C3N2H4I [C2/m, monoclinic], ultrathin sheet, N = 2 layers by rVV10 -> electron affinity 3.17 eV
TeZn [P42/mnm, tetragonal], (1 0 0)-oriented surface, 11.1 Å thick film by vdW-DF2 -> electron affinity 4.14 eV [observed: TeZn (F-43m): electron affinity = 3.53 eV]
AuNaSe2 [P21/c, monoclinic], (0 1 0)-oriented surface, 16.7 Å thick film by vdW-DF3-opt2 -> electron affinity 4.87 eV
BrInS2Sn [P21/m, monoclinic], ultrathin sheet, 1-layer by SCAN -> electron affinity 4.40 eV
γ-O2Te, (1 0 0)-oriented surface, 10.7 Å thick film by r2SCAN+D4 -> electron affinity 3.64 eV
F5KNaNbO [P4/nmm, tetragonal], (1 0 0)-oriented surface, 6.0 Å thick film by GGA-PBEsol -> electron affinity 3.14 eV
BeK2O2 [P21/c, monoclinic], (0 1 0)-oriented surface, 11.5 Å thick film by HLE16 -> electron affinity 1.52 eV
BiMgRb [P4/nmm, tetragonal], (1 0 0)-oriented surface, 7.4 Å thick film by DFT-LDA -> electron affinity 3.38 eV
Pb2SSe, sheet by HSE06@PBE (remark: doubtful) -> electron affinity 2.74 eV
Pb4S3Se [Pmmn, orthorhombic], (0 0 1)-oriented surface, 16.8 Å thick film by r²SCAN -> electron affinity 3.60 eV
PbFCl-type BaFI, (1 0 0)-oriented surface, 4.6 Å thick film by r²SCAN -> electron affinity 1.92 eV
Mg2Se3TeZn2 [Cm, monoclinic], (0 1 0)-oriented surface, 8.3 Å thick film by MS1 -> electron affinity 3.26 eV